DFT results

(C10H6)(C8H4N2) [#2]; r2SCAN+rVV10; average volume per atom: 10.6 Å3/atom; vs experimental value: volume 11.57 Å³/atom (173 K, diffraction)
Ir4NbY2Si3 [#115]; r²SCAN; ε′(633 nm): 8.4; absorptive part ε2 of the complex permittivity for 633 nm light: 15
CuPt4Ni [#123]; r²SCAN; unscreened free-carrier plasma energy ħω_p: 6.78 eV; minimum unscreened plasma energy over polarizations: 5.91 eV; energy of the lowest plasmon mode: 23.10 eV; plasmonic FOM (−Re ε/Im ε) at 633 nm: 0.81; absorptance averaged over the solar spectrum in the opaque limit: 25 %; VLT (10 nm film): 21 %
C12H13NO5 [#2]; r2SCAN+rVV10 shifted to the HSE06 gap; refractive index extrapolated to infinite wavelength: 1.76; optical dielectric constant: 3.10; refractive index at a wavelength of 589 nm: 1.82; zero-frequency electronic birefringence Δn(0): 0.450; double refraction for 589 nm light: 0.541; constringence: 14